Calculated properties

PBEsol gives trigonal Ta2ZrC3 (space group P-3m1, trigonal) an average DOS within approximately ±0.2 eV of the Fermi level of 0.285 states/eV per atom, a Drude ħω_p (rms average over x, y and z) of 6.311 eV, an ab-plane unscreened plasma frequency of 6.271 eV, an intraband plasma frequency ωp (E ∥ c) of 6.391 eV, a ρ0λ averaged over transport directions of 9.930 10⁻¹⁶ Ω m² and a basal-plane resistivity scaling figure of merit (ρ0λ) of 10.04 10⁻¹⁶ Ω m².

PET-OMat-S (machine-learned potential) predicts that SiC (space group P3m1) (+0.75% biaxial strain in the (0001) plane) has an atomic volume of 11.1 Å^3/atom. Measurements on unstrained SiC (R3m) find a volume of 10.36 Å³/atom (diffraction).

PBE gives IrPtNiAl3 (space group P4mm) an atomic volume of 13.6 Å^3/atom.

rev-vdW-DF2 gives hexagonal BP (space group P-6m2, hexagonal) an atomic volume of 16.1 Å^3/atom. When BP (F-43m) is measured, the volume is 11.77 Å³/atom (diffraction).

PBEsol gives tetragonal Ga3Sb2As (space group I-4m2, tetragonal) a stiffness matrix element C44 of 41.41 GPa, a Poisson's ratio (Voigt–Reuss–Hill average) of 0.254, an empirically predicted hardness HV of 4.972 GPa, a longitudinal wave velocity of the polycrystalline aggregate of 4.263 km s⁻¹, a polycrystalline transverse sound velocity of 2.448 km s⁻¹ and a ΘD (elastic) of 271.3 K.

r²SCAN gives tetragonal Mo2Ta (space group I4/mmm, tetragonal) a min. optical phonon freq. at Γ (imag. as negative) of 167.1 cm-1.

r²SCAN predicts that InAl3Sb2As2 (space group P-4m2) has a ΔEf of -0.36 eV atom⁻¹.

PBEsol predicts that ZnO (space group F-43m) (-1% biaxial strain in the (111) plane) has a GH of 37.55 GPa, a Young's modulus (Voigt–Reuss–Hill average) of 104.2 GPa, an energy difference ΔE with respect to the unstrained lattice of 2.277 meV per atom, a mean biaxial stress (tension positive) of -2.338 GPa and a Poisson's ratio (Voigt–Reuss–Hill average) of 0.387. Measurements on unstrained ZnO (P63mc) find a Young's modulus of 116 GPa (ceramic, 298 K, 1.8% porosity). Measurements on unstrained ZnO (hexagonal, P63mc) find a shear modulus of 45 GPa (polycrystal, 293 K). Measurements on unstrained ZnO (zincite, P63mc) find a Poisson's ratio of 0.357.

PBEsol gives cubic Rb (space group Im-3m, cubic) an atomic volume of 86.3 Å^3/atom. Experimentally, it has a volume of 88.23 Å³/atom (77 K, diffraction).

PBEsol gives tetragonal ordered Sc0.25Ga0.25Al0.5N (space group P-42m, tetragonal) (biaxial ε∥ = +3.6%, (001) plane) (remark: without LO-TO splitting) a highest-frequency Γ mode without LO–TO splitting of 684 cm-1.

PBEsol gives tetragonal ordered In0.5Al0.5N (space group I-42d, tetragonal) an atomic volume of 12.7 Å^3/atom.

PBEsol predicts that CsCl-type PdMg (space group Pm-3m, cubic) has an average DOS within approximately ±0.2 eV of the Fermi level of 0.450 states/eV per atom, a ⟨vF⟩ of 7.835 10⁵ m/s, a Drude ħω_p (rms average over x, y and z) of 7.569 eV and a ρ0λ averaged over transport directions of 8.105 10⁻¹⁶ Ω m².

PET-OMAD-S (machine-learned potential) predicts that rock-salt ScSb has a GH of 36.15 GPa, a Young's modulus (Voigt–Reuss–Hill average) of 91.92 GPa, a stiffness matrix element C11 of 165.1 GPa, a stiffness matrix element C12 of 17.93 GPa, a stiffness matrix element C44 of 21.49 GPa and a maximum zone-centre vibrational frequency of the computational cell of 213.6 cm-1.

r²SCAN gives zinc-blende ZnS (space group F-43m) (+2.4% biaxial strain in the (001) plane) an atomic volume of 19.9 Å^3/atom. As measured, unstrained ZnS (F-43m) has a volume of 19.09 Å³/atom (diffraction).

PBEsol gives tetragonal RhCu (space group P4/mmm, tetragonal) an atomic volume of 12.6 Å^3/atom.

r²SCAN predicts that trigonal SnAuPdSb (space group P3m1, trigonal) has a ΔEf of -0.28 eV atom⁻¹.

PBEsol predicts that nickeline (NiAs) (space group P63/mmc) (+1% biaxial strain in the (11-20) plane) has an out-of-plane strain ε⊥ for the (11-20) orientation of -1.187 %.

PBEsol predicts that rhombohedral ordered Sc0.5Ga0.5N (space group R3m, rhombohedral) has a hole conductivity effective mass (directional harmonic mean) of 0.833 m0.

PBE+D3 predicts that wurtzite HgSe (space group P63mc, hexagonal) has a theoretical band-gap energy of 0.00 eV. As measured, HgSe (F-43m) has a band gap of 0.0 eV (zero-gap material).

PET-OMAD-S (machine-learned potential) gives rhombohedral GeTe (biaxial ε∥ = -1%, (0001) plane) an energy difference ΔE with respect to the unstrained lattice of 1.165 meV per atom and a mean biaxial stress (tension positive) of -0.735 GPa.

PBEsol gives LaRu2Si2 (space group I4/mmm) a ΔEf of -0.90 eV atom⁻¹.

PBEsol predicts that rock-salt ScAs (space group Fm-3m) has an average DOS within approximately ±0.2 eV of the Fermi level of 0.136 states/eV per atom, a Drude ħω_p (rms average over x, y and z) of 3.136 eV and a ρ0λ averaged over transport directions of 37.01 10⁻¹⁶ Ω m².

r²SCAN predicts that tetra-auricupride (CuAu) (under an applied pressure of 12 GPa) has an atomic volume of 13.7 Å^3/atom. In experiments on CuAu (P4/mmm) at ambient pressure, the volume is 14.39 Å³/atom (diffraction).

r²SCAN gives hexagonal ordered Si0.5Sn0.5 (space group P-6m2, hexagonal) a lattice parameter a of 4.232 angstrom, a c lattice constant of 6.995 angstrom, a mass per unit volume of 4.494 g/cc, a mean nearest-neighbour distance of 2.485 angstrom, a minimum distance from Si to its nearest neighbors of 2.369 angstrom and a longest Si bond length in the first coordination shell of 2.602 angstrom.